Calculated properties

DFT (r2SCAN) run on LiAg₃Pd₂H₄ (Amm2, no. 38), -1% strain applied along the [100] axis finished: unit-cell edge length a = 4.523 angstrom, b = 4.594 angstrom, lattice parameter c = 10.75 angstrom, density ρ = 8.142 g/cc, mean nearest-neighbour distance = 1.819 angstrom, shortest bond length from Pd to its first coordination sphere = 1.681 angstrom
DFT-PBEsol run on ordered Ga₀.₇₅Al₀.₂₅ (P4/mmm, no. 123) (remark: doubtful) finished: average band velocity magnitude at E_F = 11.79 10⁵ m/s
PBE+D3(BJ) run on WSSe (P3̄m1, no. 164) finished: VRH shear modulus G = 35.23 GPa, Young's modulus E in the Hill approximation = 88.12 GPa, elastic tensor component C11 = 222.3 GPa, elastic tensor component C12 = 47.91 GPa, elastic tensor component C13 = 17.96 GPa
HSE06@PBE run on CaH₄ZnO₄, ultrathin sheet, biaxial in-plane strain ε = +1% finished: VBM depth below vacuum = 6.0 eV
DFT (LDA) run on ordered Mg₀.₅Zn₀.₅O (P4̄m2, no. 115), +2.4% equibiaxial strain in (100) finished: calculated smallest valence-to-conduction band gap at the same k-point = 1.632 eV [measured: Mg0.5Zn0.5O (alloy, P63mc): band gap 4.5 eV (film)]
DFT-PBEsol run on Cd₃ZnHgSeTe₄ (C222, no. 21) (remark: doubtful: it includes the strain energy of another functional's geometry) finished: formation energy = -0.4 eV/atom
HSEsol run on CuGaSSe, ultrathin sheet finished: calculated energy band gap = 0.0 eV
WC run on Sr₂ScNbO₆ (Amm2, no. 38), +3% equibiaxial strain in (010) finished: m_e* = 1.79 m₀